Computed values

crystal	space group	system	method	remark	result	measured
Pt4CuAuIn2	P4/mmm	1 + 1 superlattice	SevenNet-l3i5 (machine-learned potential)	-	Voigt–Reuss–Hill shear modulus 37.10 GPa; Hill-averaged Young's modulus 103.7 GPa; Poisson's ratio νH in the Hill approximation 0.397; longitudinal sound speed in the polycrystalline material 3.697 km s⁻¹; polycrystalline transverse sound velocity 1.526 km s⁻¹; Debye temperature from elastic wave velocities 201.7 K	-
NaPoSe2	I41/amd	-	PET-MAD-S 1.6 (machine-learned potential)	-	Voigt–Reuss–Hill shear modulus 20.58 GPa; Hill-averaged Young's modulus 52.92 GPa; C11 104.3 GPa; C12 21.04 GPa; C13 12.35 GPa; C33 75.93 GPa	-
Au3RbKCsAs2	R-3m	2 + 2 superlattice	PET-OMAD-S+D3(BJ) (machine-learned potential)	-	Voigt–Reuss–Hill shear modulus 12.79 GPa; Hill-averaged Young's modulus 33.81 GPa; C11 48.44 GPa; C12 18.65 GPa; C13 22.97 GPa; C33 60.65 GPa	-
ZrTiTa2Co2	Cmmm	1 + 1 superlattice	EAM (force field)	-	Voigt–Reuss–Hill shear modulus 38.59 GPa; Hill-averaged Young's modulus 106.4 GPa; Poisson's ratio νH in the Hill approximation 0.379; longitudinal sound speed in the polycrystalline material 4.338 km s⁻¹; polycrystalline transverse sound velocity 1.915 km s⁻¹; Debye temperature from elastic wave velocities 253.9 K	-
ordered HgSe0.5S0.5	P-4m2	1 + 1 superlattice	SG4	-	Voigt–Reuss–Hill shear modulus 13.95 GPa; Hill-averaged Young's modulus 38.56 GPa; Poisson's ratio νH in the Hill approximation 0.382; longitudinal sound speed in the polycrystalline material 3.061 km s⁻¹; polycrystalline transverse sound velocity 1.336 km s⁻¹; Debye temperature from elastic wave velocities 149.3 K	-
Zr2PdAuGa2	P-3m1	2 + 2 superlattice	PET-OMAD-S (machine-learned potential)	-	Voigt–Reuss–Hill shear modulus 49.13 GPa; Hill-averaged Young's modulus 130.2 GPa; Poisson's ratio νH in the Hill approximation 0.325; longitudinal sound speed in the polycrystalline material 4.345 km s⁻¹; polycrystalline transverse sound velocity 2.214 km s⁻¹; Debye temperature from elastic wave velocities 285.8 K	-
PtIrW2	P2/m	2 + 2 superlattice	SevenNet-0 (machine-learned potential)	-	Voigt–Reuss–Hill shear modulus 67.43 GPa; Hill-averaged Young's modulus 189.6 GPa; Poisson's ratio νH in the Hill approximation 0.406; longitudinal sound speed in the polycrystalline material 4.582 km s⁻¹; polycrystalline transverse sound velocity 1.825 km s⁻¹; Debye temperature from elastic wave velocities 247.0 K	-
Ni2AuCuCo	P4mm	1 + 1 superlattice	EAM (force field)	-	Voigt–Reuss–Hill shear modulus 45.48 GPa; Hill-averaged Young's modulus 122.8 GPa; Poisson's ratio νH in the Hill approximation 0.350; longitudinal sound speed in the polycrystalline material 4.122 km s⁻¹; polycrystalline transverse sound velocity 1.980 km s⁻¹; Debye temperature from elastic wave velocities 285.5 K	-
Ni2Pt2CoFe	P-6m2	1 + 1 superlattice	MACE-MPA-0 (machine-learned potential)	-	Voigt–Reuss–Hill shear modulus 80.56 GPa; Hill-averaged Young's modulus 213.8 GPa; C11 338.3 GPa; C12 158.6 GPa; C13 114.1 GPa; C33 402.2 GPa	-
FeMo2Mn2	P4/n	2 + 2 superlattice	SevenNet-l3i5 (machine-learned potential)	-	Voigt–Reuss–Hill shear modulus 79.08 GPa; Hill-averaged Young's modulus 213.0 GPa; Poisson's ratio νH in the Hill approximation 0.347; longitudinal sound speed in the polycrystalline material 5.997 km s⁻¹; polycrystalline transverse sound velocity 2.904 km s⁻¹; Debye temperature from elastic wave velocities 416.8 K	-
Fr2ZnCdAs2	P-6m2	2 + 2 superlattice	HSE	-	Voigt–Reuss–Hill shear modulus 16.57 GPa; Hill-averaged Young's modulus 41.48 GPa; C11 69.68 GPa; C12 27.86 GPa; C13 6.99 GPa; C33 42.41 GPa	-
galena (PbS)	Fm-3m	-	PET-MAD-S 1.6 (machine-learned potential)	-	Voigt–Reuss–Hill shear modulus 27.54 GPa; Hill-averaged Young's modulus 71.11 GPa; C11 130.8 GPa; C12 19.63 GPa; C44 16.49 GPa; Poisson's ratio νH in the Hill approximation 0.291	shear modulus = 33 GPa (cubic, 293 K, polycrystal average from single-crystal data), Young's modulus = 70.2 GPa (300 K, from measured sound speeds, ultrasonic pulse-echo), C11 = 127 GPa (rock salt, 300 K), C12 = 29.8 GPa (300 K), C44 = 23 GPa (300 K), Poisson's ratio = 0.276 (isotropic average of measured elastic constants)
KInSb	C2/m	-	PET-OMAD-S (machine-learned potential)	-	Voigt–Reuss–Hill shear modulus 8.26 GPa; Hill-averaged Young's modulus 21.88 GPa; Poisson's ratio νH in the Hill approximation 0.325; longitudinal sound speed in the polycrystalline material 2.717 km s⁻¹; polycrystalline transverse sound velocity 1.383 km s⁻¹; Debye temperature from elastic wave velocities 140.6 K	-
CoIrGe	P4/nmm	-	PET-OMat-S (machine-learned potential)	-	Voigt–Reuss–Hill shear modulus 28.84 GPa; Hill-averaged Young's modulus 82.75 GPa; C11 287.6 GPa; C12 166.4 GPa; C13 159.9 GPa; C33 356.2 GPa	-
Fe2Pd3Au	Cmmm	-	PET-OMat-S (machine-learned potential)	-	Voigt–Reuss–Hill shear modulus 58.13 GPa; Hill-averaged Young's modulus 153.5 GPa; Poisson's ratio νH in the Hill approximation 0.320; longitudinal sound speed in the polycrystalline material 4.331 km s⁻¹; polycrystalline transverse sound velocity 2.228 km s⁻¹; Debye temperature from elastic wave velocities 302.3 K	-
Sn2Rh3Ir3	R-3m	1 + 1 superlattice	PET-OMAD-S (machine-learned potential)	-	Voigt–Reuss–Hill shear modulus 105.4 GPa; Hill-averaged Young's modulus 278.4 GPa; Poisson's ratio νH in the Hill approximation 0.321; longitudinal sound speed in the polycrystalline material 5.081 km s⁻¹; polycrystalline transverse sound velocity 2.608 km s⁻¹; Debye temperature from elastic wave velocities 352.3 K	-
YLiMg2	P4/mmm	1 + 1 superlattice	MACE-MPA-0 (machine-learned potential)	-	Voigt–Reuss–Hill shear modulus 18.21 GPa; Hill-averaged Young's modulus 45.92 GPa; Poisson's ratio νH in the Hill approximation 0.261; longitudinal sound speed in the polycrystalline material 4.776 km s⁻¹; polycrystalline transverse sound velocity 2.717 km s⁻¹; Debye temperature from elastic wave velocities 310.4 K	-
In2ZnCu4Mn	P4/mmm	-	MACE-MPA-0 (machine-learned potential)	doubtful: it relaxed to a cell whose proportions differ from the given one's by over 8%	Voigt–Reuss–Hill shear modulus 27.56 GPa; Hill-averaged Young's modulus 75.96 GPa; C11 158.9 GPa; C12 48.80 GPa; C13 100.5 GPa; C33 119.7 GPa	-
SnAgCo2	P4/mmm	-	MACE-MPA-0 (machine-learned potential)	-	Voigt–Reuss–Hill shear modulus 31.81 GPa; Hill-averaged Young's modulus 86.96 GPa; C11 184.2 GPa; C12 59.86 GPa; C13 110.9 GPa; C33 106.1 GPa	-
HfNbPt2Si2	Pmn21	-	PET-MAD-S 1.6 (machine-learned potential)	-	Voigt–Reuss–Hill shear modulus 80.76 GPa; Hill-averaged Young's modulus 213.1 GPa; maximum phonon frequency at Γ (simulation cell) 406.1 cm-1; Poisson's ratio νH in the Hill approximation 0.320; longitudinal sound speed in the polycrystalline material 4.884 km s⁻¹; polycrystalline transverse sound velocity 2.515 km s⁻¹	-
Ir4CoFeMo2	Pmmm	1 + 1 superlattice	MACE-MPA-0 (machine-learned potential)	-	Voigt–Reuss–Hill shear modulus 183.4 GPa; Hill-averaged Young's modulus 458.7 GPa; Poisson's ratio νH in the Hill approximation 0.251; longitudinal sound speed in the polycrystalline material 5.842 km s⁻¹; polycrystalline transverse sound velocity 3.370 km s⁻¹; Debye temperature from elastic wave velocities 464.1 K	-
Pd2Pt2W	C2/m	-	EAM (force field)	-	Voigt–Reuss–Hill shear modulus 39.36 GPa; Hill-averaged Young's modulus 111.5 GPa; Poisson's ratio νH in the Hill approximation 0.416; longitudinal sound speed in the polycrystalline material 4.036 km s⁻¹; polycrystalline transverse sound velocity 1.530 km s⁻¹; Debye temperature from elastic wave velocities 207.1 K	-
ordered ZrSi0.5Ge0.5	P21/c	2 + 2 superlattice	PET-MAD-S 1.6 (machine-learned potential)	-	Voigt–Reuss–Hill shear modulus 73.03 GPa; Hill-averaged Young's modulus 182.6 GPa; Poisson's ratio νH in the Hill approximation 0.250; longitudinal sound speed in the polycrystalline material 5.836 km s⁻¹; polycrystalline transverse sound velocity 3.369 km s⁻¹; Debye temperature from elastic wave velocities 422.8 K	-
TaFe2Ni2Zn	P-4m2	2 + 2 superlattice	GGA-PBEsol	-	Voigt–Reuss–Hill shear modulus 89.13 GPa; Hill-averaged Young's modulus 235.1 GPa; Poisson's ratio νH in the Hill approximation 0.319; longitudinal sound speed in the polycrystalline material 5.506 km s⁻¹; polycrystalline transverse sound velocity 2.840 km s⁻¹; Debye temperature from elastic wave velocities 414.6 K	-
ZrTiMn4	F-43m	-	PET-OMat-S (machine-learned potential)	-	Voigt–Reuss–Hill shear modulus 39.67 GPa; Hill-averaged Young's modulus 110.2 GPa; C11 211.2 GPa; C12 141.2 GPa; C44 43.16 GPa; Poisson's ratio νH in the Hill approximation 0.388	-
CoFeMn	Cmme	2 + 2 superlattice	MEAM (force field)	-	Voigt–Reuss–Hill shear modulus 57.44 GPa; Hill-averaged Young's modulus 155.5 GPa; Poisson's ratio νH in the Hill approximation 0.353; longitudinal sound speed in the polycrystalline material 5.593 km s⁻¹; polycrystalline transverse sound velocity 2.664 km s⁻¹; Debye temperature from elastic wave velocities 394.0 K	-
BiPd2Rh2La2SbAs2	P21/m	2 + 2 superlattice	MACE-MPA-0 (machine-learned potential)	-	Voigt–Reuss–Hill shear modulus 29.32 GPa; Hill-averaged Young's modulus 79.89 GPa; Poisson's ratio νH in the Hill approximation 0.362; longitudinal sound speed in the polycrystalline material 3.862 km s⁻¹; polycrystalline transverse sound velocity 1.795 km s⁻¹; Debye temperature from elastic wave velocities 216.5 K	-
PtCoZr4	I422	-	PET-OMat-S (machine-learned potential)	-	Voigt–Reuss–Hill shear modulus 18.31 GPa; Hill-averaged Young's modulus 52.36 GPa; C11 162.6 GPa; C12 133.7 GPa; C13 97.01 GPa; C33 150.4 GPa	-
Hg3ZnSeSTe2	P3m1	1 + 1 superlattice	GGA-PBEsol	-	Voigt–Reuss–Hill shear modulus 15.18 GPa; Hill-averaged Young's modulus 41.30 GPa; C11 68.86 GPa; C12 40.62 GPa; C13 33.68 GPa; C33 89.32 GPa	-
Cs2AuCuTe2	C2/m	-	GGA-PBEsol	-	Voigt–Reuss–Hill shear modulus 4.62 GPa; Hill-averaged Young's modulus 12.36 GPa; maximum phonon frequency at Γ (simulation cell) 271.0 cm-1; Poisson's ratio νH in the Hill approximation 0.337; longitudinal sound speed in the polycrystalline material 1.904 km s⁻¹; polycrystalline transverse sound velocity 0.944 km s⁻¹	-
AlN	-	-	PET-MAD-S 1.6 (machine-learned potential)	-	Voigt–Reuss–Hill shear modulus 126.5 GPa; Hill-averaged Young's modulus 311.4 GPa; C11 378.6 GPa; C12 118.0 GPa; C13 96.50 GPa; C33 358.0 GPa	shear modulus = 137 GPa (ceramic, 298 K, hot-pressed), Young's modulus = 345 GPa (bulk value), C11 = 410 GPa (wurtzite, 300 K), C12 = 148.4 GPa (wurtzite), C13 = 99 GPa (wurtzite, 298 K), C33 = 395 GPa (hexagonal, single crystal, 298 K)
Pd2Pt2SiGe	P3m1	1 + 1 superlattice	PET-OMat-S (machine-learned potential)	-	Voigt–Reuss–Hill shear modulus 52.66 GPa; Hill-averaged Young's modulus 142.0 GPa; maximum phonon frequency at Γ (simulation cell) 306.2 cm-1; Poisson's ratio νH in the Hill approximation 0.349; longitudinal sound speed in the polycrystalline material 4.287 km s⁻¹; polycrystalline transverse sound velocity 2.067 km s⁻¹	-